DFT results

At the BEEF-vdW level, tetragonal RhIr3 (space group P4/mmm) shows an atomic volume of 15 Å³/atom.

According to DFT-r2SCAN, tetragonal Co6Ti4ScLu (space group I4/mmm) (at 7.5 GPa) has a calculated bandgap of 0.0 eV.

According to DFT-r2SCAN, hexagonal nickel monosilicide (space group P63/mmc) has a DOS near E_F (about ±0.2 eV) of 0.421 states/eV per atom, a mean carrier speed at the Fermi energy of 7.747 10⁵ m/s and a total-energy difference E − E_Pnma of 509.2 meV per atom.

At the LAK level, hexagonal MoTa3N4 (space group P-6m2) shows an atomic volume of 11 Å³/atom.

According to PET-OMat-S (machine-learned potential), trigonal Zn2NaKSb2 (space group P-3m1) has a bulk modulus B of 25 GPa.

According to HSE06+D3(BJ), 1T-TiSe2 (space group P-3m1) (+2.4% uniaxial strain along [1-100]) has a DOS near E_F (about ±0.2 eV) of 0.085 states/eV per atom.

According to DFT-r2SCAN, rhombohedral potassium azide (space group R-3m) (remark: without LO-TO splitting) has a top zone-centre optical mode of 2226 cm⁻¹. As measured, KN3 (I4/mcm) has a highest zone-centre phonon of 2030 cm⁻¹ (powder, IR spectroscopy).

According to r2SCANh, orthorhombic GaB2As3 (space group Imm2) has a calculated bandgap of 1.2 eV.

At the PBEsol+D3(BJ) level, triclinic Hg2SiSeS3 (space group P1) (remark: doubtful: it includes the strain energy of another functional's geometry) shows an excess enthalpy over a mechanical mixture of I-4 Hg2SiS4 and I-4 Hg2SiSe4 of 1.924 meV per atom.

At the HISS level, tetragonal ZnMgS2 (space group I-42d) ([110] axis strained by +3%, remaining dimensions unchanged) shows a calculated direct band gap of 4.283 eV, a strain-induced change in total energy of 6.565 meV per atom and a uniaxial stress (tension positive) of 3.278 GPa.

At the rVV10 level, rhombohedral Zr3S2SeTe3 (space group R3) shows a DOS near E_F (about ±0.2 eV) of 0.223 states/eV per atom, a shear modulus (VRH average) of 19.14 GPa, an isotropic Young's modulus in the Voigt–Reuss–Hill (VRH) scheme of 47.83 GPa, a c11 of 87.06 GPa, a c12 of 20.88 GPa and a c13 of 12.56 GPa.

According to MACE-MPA-0 (machine-learned potential), trigonal Sn2AuCo (space group P-3m1) has a c44 of 40.16 GPa, a VRH Poisson's ratio of 0.324, a polycrystalline P-wave velocity of 3.811 km s⁻¹, a transverse elastic wave velocity in the polycrystal of 1.944 km s⁻¹ and a Debye temperature Θ_D from the average sound velocity of 239.5 K.